Simulation summary

We ran PBE+D3(BJ) on InLiP₂O₆ (space group No. 5) and found that its ρ is 3.905 g/cm³, its mean nearest-neighbor separation is 1.692 Å, its cell length a is 5.128 Å, its lattice constant b is 8.865 Å, its lattice constant c is 5.505 Å and its ∠(a, c) of the conventional cell is 108.1 °.
We ran r²SCAN on Sr₂HfTiO₆ (space group No. 38) (initial symmetry: Cm (No. 8)) and found that its ρ is 6.295 g/cm³, its mean nearest-neighbor separation is 2.078 Å, its cell length a is 7.951 Å, its lattice constant b is 5.724 Å and its lattice constant c is 5.768 Å.
We ran PW91 on InGaAl₂P₄ (space group No. 156) (biaxial ε_∥ = +3%, (0001) plane) (remark: without LO-TO splitting) and found that its ω_max(Γ) is 420 cm-1.
We ran r²SCAN on LaCr₇O₁₂ (space group No. 12) and found that its maximum local spin moment is 3.110 μ_B.
When MoCo2Al (space group Fm-3m) (+3% uniaxial strain along [001], other dimensions held) is calculated with EAM (force field), the E(ε) − E(0) is 5.176 meV/atom and the uniaxial stress (+ tensile, − compressive) is 3.856 GPa.
We ran GGA-PBEsol on LiMg6MnO8 (space group P4/mmm) and found that its cell length a is 4.196 Å, its lattice constant c is 8.399 Å, its ρ is 3.769 g/cm³, its mean nearest-neighbor separation is 2.024 Å, its minimum first-shell coordination distance d_min of Li is 2.098 Å and its d_max from Li to its first coordination shell is 2.291 Å.
When AlBNP (space group No. 8) is calculated with optB88-vdW, the atomic volume is 13.0 Å^3/atom.
When B2 MnAu (space group No. 221) is calculated with PW91 (remark: doubtful: it includes the strain energy of another functional's geometry), the ΔE_f is -0.16 eV/atom.
When CaCdAsI (space group No. 187) is calculated with GGA-PBEsol (remark: without LO-TO splitting), the ω_max(Γ) is 229 cm-1.
When rhombohedral Bi (space group R-3m) is calculated with GGA-PBE, the cell length a is 4.583 Å, the lattice constant c is 12.16 Å, the ρ is 9.414 g/cm³, the mean nearest-neighbor separation is 3.108 Å and the shortest Bi nearest-neighbor distance is 3.108 Å. As measured, Bi (R-3m) has a = 4.55, c = 11.85 Å (R-3m) and a density of 9.8 g/cm³ (native bismuth).
We ran EAM (force field) on Ni₃Au₅ (space group No. 99) and found that its B_0 is 150 GPa.
When Ta₂O₅ (space group No. 65) (biaxial ε_∥ = -1.6%, (001) plane) is calculated with GGA-PBEsol (remark: doubtful), the m_e* is 0.37 m_e.
We ran GGA-PBEsol on BaPbZr₂O₆ (space group No. 38) (biaxial ε_∥ = -3%, (100) plane) and found that its d_max from O to its first coordination shell is 2.381 Å and its relative change in the (100) interplanar spacing is 1.824 %.
When NaMnAs (space group P4/nmm) (-2.4% biaxial strain in the (110) plane) is calculated with LDA, the atomic volume is 17.6 Å^3/atom. Measurements on unstrained NaMnAs (P4/nmm) find a volume of 20.87 Å³/atom (diffraction).
We ran GGA-PBEsol on beta-NaFeO2-type LiInSe₂ (biaxial ε_∥ = -1%, (010) plane) (remark: without LO-TO splitting) and found that its ω_max(Γ) is 358 cm-1.
We ran GGA-PBEsol on AuInO₃ (space group No. 15) (biaxial ε_∥ = -3%, (010) plane) (remark: doubtful) and found that its directionally averaged hole effective mass (harmonic mean) is 1.113 m_e.
We ran PET-OMat-S (machine-learned potential) on GaBP₂ (space group No. 115) (remark: without LO-TO splitting) and found that its ω_max(Γ) is 663 cm-1.
We ran GGA-PBEsol on Ca2BiTaO6 (space group Pmm2) and found that its m_e* is 1.95 m_e.
When Mo3TlN (space group Pm-3m) is calculated with GGA-PBE, the N(E) within ~0.2 eV of E_F is 0.622 states/eV per atom, the polycrystalline shear modulus in the Voigt-Reuss-Hill approximation is 118.5 GPa, the aggregate Young's modulus Y (VRH) is 303.3 GPa, the elastic stiffness c11 is 442.7 GPa, the elastic stiffness c12 is 121.9 GPa and the elastic stiffness c44 is 96.67 GPa.
When MnNi₄Co₅ (space group No. 156) ([1-100] axis strained by +3%, remaining dimensions unchanged) is calculated with GGA-PBEsol, the total magnetic moment per atom is 0.94 μB per atom.
When ScGeSbTe₄ (space group No. 119) (biaxial ε_∥ = -1.5%, (001) plane) is calculated with GGA-PBE, the relative change in the (001) interplanar spacing is 0.236 %.
We ran GGA-PBEsol on InGaO₃ (space group No. 8) (uniaxial strain ε = +1% along [001]) and found that its m_e* is 0.18 m_e.
When Ga₃PAsSb (space group No. 156) is calculated with PET-OMat-S (machine-learned potential), the elastic stiffness c44 is 31.28 GPa, the ν_H is 0.243, the H_V (empirical estimate) is 5.150 GPa, the longitudinal wave speed c_L in a polycrystal is 4.540 km/s, the transverse wave speed c_T in a polycrystalline solid is 2.646 km/s and the elastic Debye temperature θ_D is 299.6 K.
When Cr₂O₃ (space group No. 167) (biaxial ε_∥ = -3%, (0001) plane) is calculated with CHGNet 0.3.0 (machine-learned potential), the E(ε) − E(0) is 15.00 meV/atom and the mean in-plane stress (negative in compression) is -7.788 GPa.